Calculated properties

compound; space group; system; experimental value; method; remark; result
tungsten trisulphide (WS3); P-42_1m; P = 2 GPa; -; hybrid DFT (HSE06); -; calculated E_gap 0.9 eV
AlVAs2I2; Cm; -1.5% strain applied along the [010] axis; -; DFT (LDA); -; net magnetization 0.0 Bohr magnetons per atom
YAg2; P6/mmm; -; -; MACE-MPA-0 (machine-learned potential); -; "G_VRH 17.36 GPa; Young's modulus (Voigt–Reuss–Hill average) 47.20 GPa; elastic stiffness constant C11 104.8 GPa; elastic stiffness constant C12 72.55 GPa; elastic stiffness constant C13 39.08 GPa; elastic stiffness constant C33 52.17 GPa"
SnSi6Ge7; R3; (0001)-plane biaxial strain: +0.8%; -; vdW-DF2; -; calculated E_gap 0.6 eV
LiAlZr2O6; P4/mmm; -; -; DFT-PBEsol; -; ΔH_f -2.5 eV atom⁻¹
PdCrO2; C2/m; +3% uniaxial strain along [010]; unstrained PdCrO2 (R-3m): band gap = 0 eV (a metal, no gap); HSE03; -; calculated E_gap 0.0 eV
Ba3TaSn2O9; P4/mmm; -; -; SevenNet-0 (machine-learned potential); -; ΔH_f -2.5 eV atom⁻¹
Li4PdCdIn2; R3m; -; -; PET-OMAD-S (machine-learned potential); -; lowest ω_opt(Γ) (< 0 if imaginary) 52.64 cm⁻¹
PbCaTa2O6; P4/mmm; P = 8 GPa; -; RPBE; -; density of electronic states g(E) within roughly 0.2 eV on either side of the Fermi level 0.362 states/eV per atom
PbGeSi14; P-42m; -; -; PET-MAD-S 1.6 (machine-learned potential); -; lowest ω_opt(Γ) (< 0 if imaginary) 71.26 cm⁻¹
Heusler MnNi2Ge; Fm-3m; -3% strain applied along the [001] axis; -; DFT-PBE; -; net magnetization 0.9 Bohr magnetons per atom
MoNb7N8; P2/m; -; -; DFT-PBE; doubtful: it includes the strain energy of another functional's geometry; ΔH_f -0.9 eV atom⁻¹